khatyrkite (Al2Cu) by LDA -> volume 14.0 Å³/atom; vs measured: volume = 14.96 Å³/atom (diffraction)
LaAuGe (space group No. 186) by PET-MAD-S 1.6 (machine-learned potential) (remark: doubtful) -> volume 23.9 Å³/atom; vs measured: volume = 23.45 Å³/atom (diffraction)
BGaP2 (space group No. 115) by PBE -> volume 16.2 Å³/atom
TlBiTe2 (space group No. 166) by PBEsol -> volume 33.8 Å³/atom
Li (space group Fm-3m) by r²SCAN -> volume 21.0 Å³/atom; vs measured: volume = 21.35 Å³/atom (diffraction)
zinc-blende GaAs (space group F-43m), at 8 GPa by PBE -> volume 21.4 Å³/atom; vs measured: GaAs (F-43m) at ambient pressure: volume = 22.59 Å³/atom (diffraction)
SrSi (space group No. 63) by RPBE -> volume 28.6 Å³/atom; vs measured: volume = 27.64 Å³/atom (diffraction)
ordered Sn0.5Ge0.5 (space group No. 216), biaxially strained by +3% in the (001) plane by r²SCAN -> volume 29.7 Å³/atom